First-principles data

GGA-PBE run on ilmenite-type MnNaCl3 finished: maximum local moment m_max = 4.36 μB, spontaneous magnetization = 0.00 T, energy of the lowest non-ferromagnetic order relative to the ferromagnetic state = -6 meV per magnetic atom
r²SCAN run on ThGdN2 [I4_1/amd, no. 141] finished: maximum local moment m_max = 6.96 μB, spontaneous magnetization = 0.00 T, magnitude of the spin polarization at the Fermi level = 0.0 %, energy of the lowest non-ferromagnetic order relative to the ferromagnetic state = -7 meV per magnetic atom
r²SCAN run on RhNaSb [P4/nmm, no. 129] finished: maximum local moment m_max = 0.26 μB, spontaneous magnetization = 0.00 T, magnitude of the spin polarization at the Fermi level = 0.0 %, energy of the lowest non-ferromagnetic order relative to the ferromagnetic state = -1 meV per magnetic atom
GGA-PBE run on Ca2CrSnO6 [P21/c] finished: maximum local moment m_max = 1.68 μB, spontaneous magnetization = 0.20 T, magnitude of the spin polarization at the Fermi level = 100 %, energy of the lowest non-ferromagnetic order relative to the ferromagnetic state = 23 meV per magnetic atom
r²SCAN run on MnBeKF6 [C2/c, no. 15] (remark: the magnetic order is undecided) finished: maximum local moment m_max = 3.17 μB, spontaneous magnetization = 0.00 T, energy of the lowest non-ferromagnetic order relative to the ferromagnetic state = -0.2 meV per magnetic atom
r²SCAN run on Na6Mn5Te8 [C2] (remark: the magnetic order is undecided) finished: maximum local moment m_max = 4.30 μB, energy of the lowest non-ferromagnetic order relative to the ferromagnetic state = -199 meV per magnetic atom
r²SCAN+U run on TiCuF6 [P2_1/c, no. 14] finished: maximum local moment m_max = 0.73 μB, spontaneous magnetization = 0.00 T, magnitude of the spin polarization at the Fermi level = 0.0 %, energy of the lowest non-ferromagnetic order relative to the ferromagnetic state = -52 meV per magnetic atom
r²SCAN run on Al2RhFe2 [I4/mmm, no. 139] (remark: the magnetic order is undecided) finished: maximum local moment m_max = 2.56 μB, spontaneous magnetization = 0.85 T, magnitude of the spin polarization at the Fermi level = 41 %, energy of the lowest non-ferromagnetic order relative to the ferromagnetic state = 1 meV per magnetic atom
r²SCAN run on Mn4RuAu [P4/mmm] finished: maximum local moment m_max = 3.90 μB, spontaneous magnetization = 0.00 T, magnitude of the spin polarization at the Fermi level = 0.0 %, energy of the lowest non-ferromagnetic order relative to the ferromagnetic state = -328 meV per magnetic atom
r²SCAN+rVV10 run on V3Ra2K2F12 [P3m1, no. 156] (remark: the magnetic order is undecided) finished: maximum local moment m_max = 2.20 μB, spontaneous magnetization = 0.12 T, energy of the lowest non-ferromagnetic order relative to the ferromagnetic state = -124 meV per magnetic atom
GGA-PBE run on C15 Fe2Ti [Fd-3m, no. 227] finished: maximum local moment m_max = 1.77 μB, spontaneous magnetization = 0.85 T, magnitude of the spin polarization at the Fermi level = 8 %, energy of the lowest non-ferromagnetic order relative to the ferromagnetic state = 40 meV per magnetic atom [measured: Fe2Ti (P63/mmc): ordered moment = 1.4 μB (for Fe, the largest, on the 6h site, at 4 K)]
r²SCAN run on KNaFe2AuO3 [C2] finished: maximum local moment m_max = 3.51 μB, spontaneous magnetization = 0.07 T, magnitude of the spin polarization at the Fermi level = 26 %, energy of the lowest non-ferromagnetic order relative to the ferromagnetic state = -203 meV per magnetic atom
r²SCAN+rVV10 run on FeCu2I4 [I-42m, no. 121] finished: maximum local moment m_max = 3.38 μB, spontaneous magnetization = 0.00 T, energy of the lowest non-ferromagnetic order relative to the ferromagnetic state = -7 meV per magnetic atom
r²SCAN+U run on γ-V2LiO5 finished: maximum local moment m_max = 0.63 μB, spontaneous magnetization = 0.00 T, energy of the lowest non-ferromagnetic order relative to the ferromagnetic state = -5 meV per magnetic atom
r²SCAN+U run on ReVCl6 [P-31m, no. 162] finished: maximum local moment m_max = 2.53 μB, spontaneous magnetization = 0.32 T
GGA-PBE run on Mn2LiGe [Cmcm, no. 63] finished: maximum local moment m_max = 2.94 μB, spontaneous magnetization = 0.00 T, magnitude of the spin polarization at the Fermi level = 0.0 %, energy of the lowest non-ferromagnetic order relative to the ferromagnetic state = -159 meV per magnetic atom